rutile TiO2 in P42/mnm by AM05 -> computed direct band gap 1.926 eV [measured: smallest direct gap = 3.2 eV (rutile)]
ST12 Ge by LDA (VWN) -> computed energy band gap 0.2 eV
MgZn5O6 in R3 by DFT-PBEsol -> average volume per atom 12 Å³/atom
AlInN2 in Cm, +1.5% biaxial strain in the (001) plane by DFT-PBEsol (remark: doubtful) -> one-third of the trace of the high-frequency dielectric tensor 6.271, directionally averaged long-wavelength refractive index 2.504
AlBiSb2Te6 in R3m, +1.6% biaxial strain in the (0001) plane by optB88-vdW -> average volume per atom 34 Å³/atom
HfZrPbCaO6 in I-4 by DFT (r2SCAN) (remark: doubtful) -> conduction-band effective mass 0.47 m₀
Al2O3 in R3m, +0.75% biaxial strain in the (0001) plane by SevenNet-l3i5 (machine-learned potential) -> strain-induced change in total energy 1.725 meV per atom, average in-plane stress (tensile positive) 3.898 GPa
Li3BiS3 in R3c, at 10 GPa by HSE03 -> computed energy band gap 2.5 eV
Re3S4Cl in P-1, +1.5% biaxial strain in the (001) plane by PBE+D3(BJ) -> average volume per atom 20 Å³/atom
In3NAs2 in I-4m2 by DFT-PBE -> a-axis length 4.118 Å, c-axis length 17.24 Å, density 5.773 g/cm³, average distance from each atom to its closest neighbor 2.468 Å
Cu2ClI in P4mm by MACE-MPA-0+D3(BJ) (machine-learned potential) -> C44 9.47 GPa, Poisson's ratio (Hill) 0.331
MoCsF3 in Pm-3m by DFT-PBE -> magnetic moment per atom 0.8 Bohr magnetons per atom
Hf4Si3Ge in P2/m by PET-MAD-S 1.6 (machine-learned potential) -> bulk modulus K 118 GPa
LuLaS3 in P3m1 by DFT-PBE (remark: without LO-TO splitting) -> highest Γ-point phonon frequency 278 1/cm
PdPtSi2 in P21/m by MACE-MPA-0 (machine-learned potential) -> average volume per atom 15 Å³/atom
VScGe4 in F222, -1% biaxial strain in the (010) plane by DFT-PBE -> a-axis length 5.046 Å, b lattice parameter 8.759 Å, c-axis length 8.840 Å, density 6.569 g/cm³, average distance from each atom to its closest neighbor 2.646 Å, shortest V–neighbor distance in the first coordination shell 2.649 Å
PdCo6 in C2/m, -3% biaxial strain in the (100) plane by DFT-PBEsol -> a-axis length 8.146 Å, b lattice parameter 3.430 Å, c-axis length 5.424 Å, density 10.15 g/cm³, average distance from each atom to its closest neighbor 2.379 Å, shortest Pd–neighbor distance in the first coordination shell 2.488 Å
ScGe2SbTe5 in P3m1 by GLLB-SC -> harmonic average of the effective mass of holes over crystal directions 0.133 m₀
CsCuMnF6 in C2/c by PBE+U -> maximum site-projected spin moment 3.820 μ_B
W3MoS8 in Imm2, -3% uniaxial strain along [100] by PBE+D3(BJ) -> longest S–neighbour distance in the first coordination sphere 2.415 Å, avg. transverse strain ε_T 0.485 %
NbTaC in P3m1, +1.2% uniaxial strain along [1-100] by PET-OMAD-S (machine-learned potential) -> average volume per atom 14 Å³/atom
Ti4S3Se5 in P3m1 by DFT (r2SCAN) -> average DOS within approximately ±0.4 eV of the Fermi level 0.221 states/eV per atom
B2 MnNi, at 4 GPa by MEAM (force field) -> average volume per atom 11 Å³/atom [measured: MnNi (Pm-3m) at ambient pressure: volume = 13.23 Å³/atom (diffraction)]
WO3 in Pm-3m, +1% biaxial strain in the (110) plane by GW (G₀W₀@LDA) -> computed direct band gap 2.282 eV [measured: unstrained WO3 (P21/c): smallest direct gap = 3.5 eV (direct optical gap, photoelectrochemical)]